Crystal	Space group	System	Functional	Result	observed
Bi₂O₃	#227	-	r²SCAN	shear modulus μ 19 GPa; Young's modulus (Y) 47 GPa	Bi2O3 (β (tetragonal)): Young's modulus 90 GPa (490 nm film on fused quartz, (021) oriented, nanoindentation)
Tl2NiGeO6	P21/c	-	r2SCAN+U	density 9.55 g/cm^3; formation energy ΔEcp relative to the most competing phases 35 meV/atom	-
SnBaGeSbAs	#77	temperature: 300, bands: hse06, doping: 19	r2SCAN's bands fitted to HSE06's (with spin-orbit coupling)	band gap (+) or band overlap (−) of the band structure used, in HSE06 with SOC 0.44 eV	-
Ti6PtPb	P-4m2	-	r²SCAN	atomic volume 17.1 Å^3/atom	-
Zn₃Au₂	#213	-	a learned potential, on a structure that the potential relaxed and DFT didn't	V_MLIP (MLIP-relaxed geometry, not DFT-relaxed) 16.00 Å^3/atom; MLIP formation energy (MLIP-relaxed structure, no DFT relaxation) -0.118 eV per atom; ML-potential decomposition energy (negative if stable, structure relaxed by the potential and not by DFT) 127 meV/atom	-
In₃Li₂Ge₃	#185	(10-10) surface	PBEsol	electron work function 4.35 eV	-
Al₄ZnNi	#166	(10-17) surface, non-spin-polarized	PBEsol	surface energy σ 1.30 J/m^2	-
Co₂MgO₄	#91	-	r²SCAN	compression modulus 202 GPa	-
Pt₃Mg₂O₈	#166	-	r²SCAN	net magnetization 0.00 μ_B/atom	-
Au₄Pd₅Sm	#65	-	phonons alone in r2SCAN, at 300 K	electron λ_mfp (300 K, r2SCAN) 24.1 nm	-
HfNa₁₂O₆	#148	-	r2SCAN, for the best-conducting or the mean polarisation	lowest plasmon energy (best-conducting or mean polarization) 1.90 eV	-
wurtzite BP	-	-	r²SCAN	density 2.98 g/cm^3; formation energy ΔEcp relative to the most competing phases 14 meV/atom; cohesive energy per atom 5.25 eV per atom	BP (cubic, F-43m): density 2.9 g/cm³ (298 K); BP (zincblende, F-43m): cohesive energy 5.2 eV per atom
scheelite-type ReTlO₄	-	-	r2SCAN+rVV10	atomic volume 17.5 Å^3/atom	ReTlO4 (P21/c): volume 18.22 Å³/atom (diffraction)
TiYO₃	#62	-	r2SCAN+U	site magnetic moment (max.) 0.63 μ_B; magnetization 0.00 T; energy advantage of parallel spin alignment over the best alternative arrangement -9 meV per magnetic atom	TiYO3 (orthorhombic GdFeO3-type perovskite, Pnma): saturation moment per atom 0.16 μB (single crystal, magnetometry)
TiCuNa₂O₄	#15	-	r2SCAN+U	frequency of the lowest Γ-point optical mode 112 cm^-1	-
MoN₂	#187	-	HSE06	calculated minimum direct band gap 1.81 eV; density 7.42 g/cm^3; formation energy ΔEcp relative to the most competing phases 57 meV/atom	-
WV₃	#223	(2 1 1) surface	r²SCAN	electron work function 4.31 eV	-
Sc₃SiN₂	#194	(10-10) surface	r²SCAN	electron work function 2.85 eV	-
Al₆N₅	#156	-	r²SCAN	atomic volume 11.1 Å^3/atom	-
CoGa3	P42/mnm	-	r2SCAN, from the optical spectrum	plasma frequency of the conduction electrons 2.51 eV	-
Sc₆N₅	#12	-	r²SCAN	width of the hyperbolic energy window 0.00 eV; chroma C* 5; CIE 1976 lightness (L*) 53; a* (redness/greenness) 4; CIELAB b* -3; plasma energy (minimum over polarisation directions) 2.91 eV	-
V₄Ti₂C₅	#12	-	r²SCAN	compression modulus 239 GPa	-
W2Se3S	P3m1	-	r2SCAN+rVV10	net magnetization 0.00 μ_B/atom	-
Li2MgSiO4	I-4	-	r²SCAN	compression modulus 95 GPa	-